AMSET in r2SCAN with spin-orbit coupling run on YHSe (P6₃/mmc, No. 194), temperature: 300, carriers: holes, doping: 19 finished: AMSET-calculated hole mobility μ_h at 300 K = 128 cm² V⁻¹ s⁻¹, S (AMSET, p = 10¹⁹ cm⁻³, T = 300 K) = 179 uV/K, maximum p-type power factor at 300 K from AMSET = 9.1 μW/(cm K²)
HSE06 run on SnSe (stannous selenide) (P2₁3, No. 198) finished: calculated bandgap energy = 0.48 eV [experimental value: SnSe (Pnma): band gap = 0.88 eV (polycrystal, 95% dense, UV-Vis-NIR reflectance)]
r2SCAN run on Th2CP (R-3m) finished: 300 K resistivity of 8-nm-wide square nanowires calculated with the r²SCAN functional = 69.2 μΩ cm
r2SCAN run on Cs2TeSe2 (Immm) finished: ion-clamped dielectric constant = 6.64, minimum optical phonon frequency at q = 0 = -43 cm-1, highest phonon frequency at Γ with the non-analytical term correction = 179 cm-1
HSE06 run on monoclinic magnesium wolframate finished: calculated bandgap energy = 4.88 eV [experimental value: band gap = 4.06 eV (wolframite, monoclinic)]
r2SCAN+rVV10 run on SrMgCdP₂ (P3m1, No. 156) finished: density = 4.08 g/cm³, signed distance to the hull of all other phases (positive above) = -7 meV/atom, E_coh = 3.40 eV/atom
r2SCAN run on δ-diyttrium trisulfide (P2₁/m, No. 11) finished: electron density-of-states effective mass = 0.88 m₀, electron effective mass in the lightest direction = 0.40 m₀, electron effective mass in the heaviest direction = 3.82 m₀, splitting between the lowest and next conduction bands at the conduction band minimum = 0.23 eV, density of states effective mass of holes m_dh = 1.19 m₀, hole effective mass in the lightest direction = 0.99 m₀
r2SCAN run on LiRh2As (Fm-3m) finished: electron-phonon resistivity at 300 K = 16.8 μΩ cm